DFT results

As measured, LaVO4 (I41/amd) has a bulk modulus of 93 GPa (nanostructure, high-pressure XRD).
Q: What does DFT (PBEsol) give for tetragonal lanthanum vanadate?
A: The K_0 is 116 GPa.

Task: estimate the DFT (PBEsol) result for Cd2BiSbO6 (space group R-3).
Answer: K_0 140 GPa

Q: What does PET-MAD-S 1.6+D3(BJ) (machine-learned potential) give for IrTeCl (space group P3m1)?
A: The K_0 is 42 GPa.

Q: What does MACE-MPA-0 (machine-learned potential) give for YMgNO (space group #123)?
A: The K_0 is 156 GPa.

Q: What does SevenNet-0 (machine-learned potential) give for Nb3TaCN3 (space group #156)?
A: The K_0 is 219 GPa.

Q: What does DFT (r2SCAN) give for NiLaBN (space group #129)?
A: The K_0 is 158 GPa.

Task: estimate the PET-MAD-S 1.6 (machine-learned potential) result for In2S2Se (space group Immm).
Answer: K_0 48 GPa

Q: What does DFT (r2SCAN) give for In6PAs4Sb (space group #25)?
A: The K_0 is 56 GPa.

Q: What does DFT (LDA) give for Ga3Ca4LiN6 (space group #229)?
A: The K_0 is 76 GPa.

Q: What does DFT (PBEsol) give for Al3GaAsSb3 (space group #160)?
A: The K_0 is 57 GPa.

Task: estimate the SevenNet-l3i5 (machine-learned potential) result for Zn2CdMg3O6 (space group #156).
Answer: K_0 114 GPa

Task: estimate the MACE-MPA-0 (machine-learned potential) result for SnAl3V4Ta4 (space group #10).
Answer: K_0 115 GPa